Simulation summary

1. ZrAuZn (space group P6$_3$/mmc): r2SCAN meta-GGA volume per atom 18 Å³/atom
2. TaNb (space group P21/m): r2SCAN meta-GGA partial DOS of Ta 5d states at E$_F$ per eV and Ta atom 1.15, partial DOS of Nb 4d states at E$_F$ per eV and Nb atom 1.06
3. Cs2Tl2MnCl6 (space group C2/m): r²SCAN+U+rVV10 conduction-band density-of-states effective mass 1.2 mₑ, effective DOS N$_c$ (T = 300 K) 3.5e+19 cm⁻³, gap to the next-higher conduction band in the same spin channel 0.70 eV, energy separation to the opposite-spin conduction band minimum 0.01 eV, hole eff. mass 1.6 mₑ, m$_{dh}$* 2.2 mₑ
4. RbUO$_3$I (space group P2$_1$/m): r²SCAN shifted to the HSE06 gap + SOC index of refraction at 589 nm along a principal axis tilted 15° from a 1.96, index of refraction at 589 nm for light polarized 28° from the c-axis 2.38, refractive index for 589 nm light polarised parallel to the b-axis 2.46
5. GdIrCl$_6$ (space group C2): r²SCAN+rVV10 ΔE$_f$ -1.7 eV per atom
6. LaPd$_2$In (space group P6$_3$/mmc): r2SCAN meta-GGA La 5d electron count per atom (filled states) 2.0, occupied La 5d band center relative to the Fermi level -2.44 eV, La 4f electron count per atom (filled states) 0.2, occupied La 4f band center relative to the Fermi level -2.34 eV, Pd 4d electron count per atom (filled states) 9.3, occupied Pd 4d band center relative to the Fermi level -3.15 eV
7. KInF$_4$ (space group Pnma): r2SCAN meta-GGA electron effective mass along [001] 0.58 mₑ, electron m* (∥ b) 0.60 mₑ, electron m* (∥ a) 0.77 mₑ
8. Cu3Sb(PO4)4 (space group Pm): r2SCAN meta-GGA average net Bader charge per Cu atom 1.41 e, average net Bader charge per Sb atom 3.15 e, average net Bader charge per P atom 3.86 e, average net Bader charge per O atom -1.43 e
9. Mn2FeAl (space group Pmm2): r2SCAN meta-GGA plasma frequency 3.45 eV, rms Fermi velocity ⟨v_F²⟩^(1/2) 3.33 ×10⁵ m/s, product of electrical resistivity ρ and carrier mean free path λ 16.2 ×10⁻¹⁶ Ω m², smallest principal plasma frequency 0.89 eV, plasma frequency along the direction where it is highest 4.29 eV, product of bulk resistivity and mean free path (ρ$_{0λ}$) along the optimal axis 10.6 ×10⁻¹⁶ Ω m²
10. NiPt2Sn8 (space group P-1): r2SCAN meta-GGA volume per atom 23 Å³/atom
11. MgAu8Al2 (space group C2/m): r2SCAN meta-GGA rigidity modulus 26.2 GPa, elastic modulus 73.5 GPa, Poisson's ratio 0.40, density 14.8 g/cm3, bulk modulus of elasticity 126 GPa, universal anisotropy 1.1
12. CsCoScTe$_3$ (space group Cmcm): r²SCAN+rVV10 conduction-band density-of-states effective mass 6.4 mₑ, effective DOS N$_c$ (T = 300 K) 4.1e+20 cm⁻³, gap to the next-higher conduction band in the same spin channel 0.00 eV, hole eff. mass 0.54 mₑ, m$_{dh}$* 1.5 mₑ, effective DOS N$_v$ (T = 300 K) 4.6e+19 cm⁻³
13. Cu$_2$HfSi (space group Cmcm): r2SCAN meta-GGA avg. Bader vol. (Cu) 13.7 Å^3, avg. Bader vol. (Hf) 13.7 Å^3, avg. Bader vol. (Si) 15.7 Å^3
14. ZrFe$_6$Sn$_6$ (space group P6/mmm): r2SCAN meta-GGA principal EFG component V$_{zz}$ at the Zr site -2.88 ×10²¹ V/m², asymmetry parameter of the electric field gradient at Zr 0.00, size of the Zr NMR quadrupolar coupling C$_Q$ 12.2 MHz, frequency of the uppermost Zr NQR line 3.67 MHz, principal EFG component V$_{zz}$ at the Fe site 3.47 ×10²¹ V/m², asymmetry parameter of the electric field gradient at Fe 0.75
15. Am2Ti3O8 (space group C2/m): r²SCAN+U bulk resistivity times mean free path along the axis where the product is largest 768 ×10⁻¹⁶ Ω m², current spin polarization 100 %
16. U$_4$PS$_3$ (space group R$\bar{3}$m): r2SCAN meta-GGA Fermi-level DOS including spin-orbit effects 0.73 per eV per atom
17. Sr$_4$Fe$_3$IrSi$_4$ (space group Pm): r²SCAN+rVV10 net magnetization 0.0 μ_B/atom
18. La$_2$Zn$_5$Sn (space group Cmcm): r2SCAN meta-GGA reflectance (λ = 450 nm) 55 %, reflectance (λ = 550 nm) 55 %, reflectance (λ = 633 nm) 54 %, reflectance (λ = 650 nm) 54 %
19. Ta3Pt (space group Pm-3n): r2SCAN meta-GGA (remark: metallic, and in good metals electrons carry most of the heat) K/G 2.20, P-wave velocity V$_P$ 4.65 km s⁻¹, speed of sound (transverse waves) 2.47 km s⁻¹, average speed of sound 2.76 km s⁻¹, T$_D$ 319 K, κ$_{ph}$,min 0.80 W/m-K
20. MgIn$_2$N$_2$ (space group R$\bar{3}$m): GW (G0W0 from r²SCAN) calculated bandgap 1.0 eV
21. BaZr$_4$Se$_8$ (space group R$\bar{3}$m): r²SCAN+rVV10 calculated bandgap 0.0 eV
22. Ba$_3$CaIrO$_6$ (space group R$\bar{3}$c): r2SCAN meta-GGA pressure coefficient of the band gap dE_g/dP -7.9 meV/GPa, calculated band gap volume deformation potential 0.82 eV, calculated direct-gap volume deformation potential a$_V$ 0.62 eV, volume scaling exponent of the magnetic moment 0.08, bulk modulus of elasticity 104 GPa
23. ZrNi$_4$Ga$_2$Al (space group R$\bar{3}$m): r2SCAN meta-GGA ΔE$_f$ -0.5 eV per atom
24. YCoGa5 (space group P4/mmm): r2SCAN meta-GGA (remark: metallic, and in good metals electrons carry most of the heat) electronic thermal conductivity κ$_e$ at 300 K estimated using the Wiedemann-Franz law 50 W/m-K, K/G 1.57, P-wave velocity V$_P$ 5.06 km s⁻¹, speed of sound (transverse waves) 2.97 km s⁻¹, average speed of sound 3.29 km s⁻¹, T$_D$ 382 K, κ$_{ph}$,min 0.93 W/m-K [experiment: Debye temperature 407 K (HoCoGa5-type tetragonal, calorimetric, low-temperature heat capacity)]
25. Cs$_2$NpBr$_2$Cl$_4$ (space group I4/mmm): r²SCAN+U avg. Bader vol. (Cs) 40.0 Å^3, avg. Bader vol. (Np) 18.4 Å^3, avg. Bader vol. (Br) 40.5 Å^3, avg. Bader vol. (Cl) 35.2 Å^3
26. ZnC$_2$O$_4$·2H$_2$O (space group C2/c): r²SCAN+rVV10 ΔE$_f$ -1.2 eV per atom
27. Y$_3$Mg$_7$Ru (space group P6$_3$/mmc): r2SCAN meta-GGA Y 4d electron count per atom (filled states) 2.3, occupied Y 4d band center relative to the Fermi level -1.58 eV, Ru 4d electron count per atom (filled states) 7.5, occupied Ru 4d band center relative to the Fermi level -2.10 eV
28. LaCu$_2$InGe (space group P4/nmm): r2SCAN meta-GGA avg. Bader vol. (La) 22.2 Å^3, avg. Bader vol. (Cu) 16.2 Å^3, avg. Bader vol. (In) 22.6 Å^3, avg. Bader vol. (Ge) 20.5 Å^3
29. MnAl$_3$ (space group I4/mmm): r2SCAN meta-GGA (remark: metallic, and in good metals electrons carry most of the heat) Wiedemann–Franz estimate of the electron thermal conductivity in PBEsol at 300 K 23 W/m-K, K/G 1.10, P-wave velocity V$_P$ 6.69 km s⁻¹, speed of sound (transverse waves) 4.29 km s⁻¹, average speed of sound 4.71 km s⁻¹, T$_D$ 577 K, κ$_{ph}$,min 1.4 W/m-K
30. Rb$_4$OI$_2$ (space group I4/mmm): HSE06 hybrid DFT calculated smallest direct gap 2.02 eV, calculated SOC-corrected band gap 2.01 eV, calculated minimum direct band gap with spin-orbit coupling 2.01 eV
31. In$_2$SnSe$_4$ (space group C2/m): r²SCAN+rVV10 reflectance (λ = 450 nm) 38 %, reflectance (λ = 550 nm) 36 %, reflectance (λ = 633 nm) 34 %, reflectance (λ = 650 nm) 34 %
32. Zr$_5$BSb$_3$ (space group P6$_3$/mcm): r2SCAN meta-GGA size of the Sb NMR quadrupolar coupling C$_Q$ 172 MHz, frequency of the uppermost Sb NQR line 47.6 MHz